Calculated properties

NaPb2LaSnSe5 [Cm] | r2SCAN meta-GGA | calculated band gap: 1.29 eV
GaSe [Pnnm] | HSE06+D3 | calculated band gap: 1.97 eV; vs measured: GaSe (P-6m2): band gap = 2.0 eV (300 K)
Cs2YReN4 [No. 11] | r2SCAN meta-GGA | calculated band gap: 2.52 eV
DyTaN2Se [No. 156] | HSE06 hybrid DFT (remark: 4f levels left out) | calculated band gap: 1.29 eV
Ge3P5 [C2/m] | HSE06 hybrid DFT | calculated band gap: 1.52 eV
Ga2SnGeO7 [No. 2] | HSE06 hybrid DFT | calculated band gap: 3.83 eV
CsBaP [Pbcn] | DD-r2SCANH with spin-orbit coupling | calculated band gap: 2.33 eV
Er2O2(SO4) [C2/c] | HSE06 hybrid DFT (remark: 4f levels left out) | calculated band gap: 7.20 eV
TaOsZnAl [No. 216] | HSE06 hybrid DFT | calculated band gap: 0.64 eV
Mg2CdZn2S5 [No. 119] | HSE06 hybrid DFT | calculated band gap: 3.36 eV
zircon-type terbium vanadate | HSE06 hybrid DFT (remark: 4f levels left out) | calculated band gap: 4.49 eV
Rb5AlO4 [No. 14] | HSE06 hybrid DFT | calculated band gap: 2.92 eV
Mn2PdAl2B2 [Cmmm] | r2SCAN meta-GGA | calculated band gap: 0.00 eV
Hf13Zr4C8 [No. 156] | r2SCAN meta-GGA | calculated band gap: 0.00 eV
corundum (alumina) | DD-RSH-CAM | calculated band gap: 10.06 eV; vs measured: optical gap = 8.8 eV (corundum (alpha), 300 K, optical spectroscopy)
BeB2O4 [I-4] | r2SCAN meta-GGA | calculated band gap: 7.65 eV
Zn4Sb2Te3 [P2221] | evGW0 | calculated band gap: 1.88 eV
(NO)(BF4) [Pnma] | HSE06 hybrid DFT | calculated band gap: 5.12 eV
Cs2CdGeTe4 [No. 5] | HSE06 hybrid DFT | calculated band gap: 1.57 eV
LiAlSi7As2 [No. 186] | HSE06 hybrid DFT | calculated band gap: 0.41 eV
In2ThF6 [No. 189] | HSE06 hybrid DFT | calculated band gap: 3.00 eV
aluminum monosulfide [No. 194] | HSE06 hybrid DFT | calculated band gap: 2.60 eV
MgZn2P2 [No. 164] | HSE06 hybrid DFT | calculated band gap: 1.25 eV
ScTiAl6 [No. 225] | r2SCAN meta-GGA | calculated band gap: 0.00 eV
Al4GeAs2Se [No. 82] | HSE06 hybrid DFT | calculated band gap: 1.63 eV
Bi2SbAsO8 [P-1] | HSE06 hybrid DFT | calculated band gap: 4.13 eV
Ca7Ge4Cl28 [No. 2] | HSE06 hybrid DFT | calculated band gap: 4.98 eV
Ra2HfO4 [No. 139] | HSE06 hybrid DFT | calculated band gap: 4.79 eV
Tl2AgAl3Si3O12 [No. 9] | DD-RSH-CAM with spin-orbit coupling | calculated band gap: 6.36 eV
AlGeSe [No. 166] | r2SCAN+rVV10 | calculated band gap: 0.84 eV
Cu5Al9TiS20 [No. 166] | r2SCAN meta-GGA | calculated band gap: 0.00 eV
ZnGaAsS [No. 160] | DD-RSH-CAM with spin-orbit coupling | calculated band gap: 2.14 eV